- δ3-MoN: SevenNet-l3i5 (machine-learned potential) volume 10.3 Å³ per atom [observed: volume = 10.01 Å³/atom (diffraction)]